Simulation summary

[r2SCAN+rVV10] defect chalcopyrite CdAl2S4 (space group I-4): mean atomic volume = 22.3 Å3/atom; vs observed: volume 22.82 Å³/atom (diffraction)
[r2SCAN+rVV10] K3Y4Te8 (space group C2/m, No. 12): mean atomic volume = 35.2 Å3/atom